{"compound": "smithsonite (ZnCO3)", "method": "HSEsol, Reuss's bound, as under hydrostatic pressure", "bulk modulus [GPa]": 135, "lab value": "bulk modulus = 124 GPa (compression equation of state)"}
{"compound": "sylvanite AgAuTe4", "method": "B3LYP, Reuss's bound, as under hydrostatic pressure", "bulk modulus [GPa]": 17, "lab value": "bulk modulus = 41.1 GPa (low-pressure monoclinic P2/c, single crystal, 300 K, high-pressure XRD)"}
{"compound": "pseudobrookite-type MgTi2O5", "method": "PET-OMat, Reuss's bound at 300 K, on a structure that the potential relaxed and DFT didn't", "bulk modulus [GPa]": 152, "lab value": "bulk modulus = 167 GPa (single crystal, high-pressure single-crystal X-ray diffraction to 8 GPa)"}
{"compound": "tetragonal CdSiP2", "space_group": "#122", "method": "optB88-vdW", "bulk modulus [GPa]": 76, "lab value": "bulk modulus = 97 GPa (chalcopyrite)"}